Simulation summary

Sr₂MgAl₃ (Cm)
functional: r2SCAN+SOC
remark: doubtful: it includes the strain energy of another functional's geometry
formation enthalpy: -0.23 eV atom⁻¹

Sr₃SSe₂ (P3̄m1)
functional: PBEsol
m_h* (harmonic average over directions): 0.463 m_0
shear modulus (VRH average): 30.86 GPa
Hill-averaged Young's modulus: 76.20 GPa
second-order elastic constant C11: 86.52 GPa
second-order elastic constant C12: 24.48 GPa

rhombohedral barium titanium oxide, (0001) in-plane biaxial strain of +2.4%
functional: r²SCAN
remark: without LO-TO splitting
ω_max(Γ): 540 cm-1
measured: unstrained BaTiO3 (R3m): highest zone-centre phonon = 522 cm⁻¹ (single crystal, Raman scattering)

Ti₂VMo₂ (R3̄m)
functional: HSE06
N(E) within ~0.2 eV of E_F: 0.892 states/eV per atom

Nb₅Mo₃ (P4/mmm), under 6 GPa
functional: HSE12s
N(E) within ~0.2 eV of E_F: 0.701 states/eV per atom

SrPdSb (P6̄m2), ε_[11̄00] = +3%, uniaxial
functional: HSE06
volume: 27.6 Å³/atom

CuBiSe₂ (R3m)
functional: PET-OMat-S (machine-learned potential)
remark: without LO-TO splitting
ω_max(Γ): 204 cm-1

γ′-Ni3Al (Pm-3m), +2% uniaxial strain along [001]
functional: EAM (force field)
volume: 11.1 Å³/atom

SeO2 (Pmc21)
functional: r2SCAN+D3(BJ)
remark: without LO-TO splitting
ω_max(Γ): 933 cm-1

SrCu₂Te₂ (I4/mmm), ε_[100] = -2.4%, uniaxial
functional: rev-vdW-DF2
volume: 24.4 Å³/atom

GaAl₄P₅ (I4̄m2)
functional: PET-OMAD-S+D3(BJ) (machine-learned potential)
bulk elastic modulus: 87 GPa

Ir₂CuAl (P4mm)
functional: r2SCAN+rVV10
volume: 13.2 Å³/atom

LiAs₃ (C2/m)
functional: LDA
N(E) within ~0.2 eV of E_F: 0.354 states/eV per atom
Fermi-surface average of v_F: 7.033 10⁵ m/s

Ba2Nb2O7 (C2/m), -3% uniaxial strain along [010]
functional: GW (G₀W₀@PBEsol)
calculated energy gap: 5.73 eV

CuInGe (F4̄3m), lattice parameters set to LiInGe values
functional: LAK
N(E) within ~0.2 eV of E_F: 0.219 states/eV per atom
Fermi-surface average of v_F: 8.883 10⁵ m/s

Ga₃AlAs₂Sb₂ (Pmm2), +1.6% (100) biaxial strain, out-of-plane dimension fixed
functional: TPSSh
calculated smallest direct gap: 0.575 eV

Ti5Cd (P2/m)
functional: OFR2
calculated energy gap: 0.00 eV

Sc₂PbSnO₆ (R3̄)
functional: PBEsol
formation enthalpy: -2.43 eV atom⁻¹

CdZn₃SiO₆ (R3m)
functional: r2SCAN+D3(BJ)
volume: 11.2 Å³/atom

BaSrS₂O₈ (R3̄)
functional: HSE06
calculated smallest direct gap: 7.792 eV

SrMgIn₃ (I4̄m2)
functional: BEEF-vdW
formation enthalpy: -0.27 eV atom⁻¹

Pd₅Al (P4/mmm)
functional: HSE06
formation enthalpy: -0.49 eV atom⁻¹

Zr₂MoAg (P4/mmm)
functional: SevenNet-l3i5 (machine-learned potential)
remark: doubtful: it relaxed to a cell whose proportions differ from the given one's by over 8%
min. optical phonon freq. at Γ (imag. as negative): 89.80 cm-1

In₂PbBr₆ (R3)
functional: PET-OMat-S+D3(BJ) (machine-learned potential)
remark: without LO-TO splitting
ω_max(Γ): 218 cm-1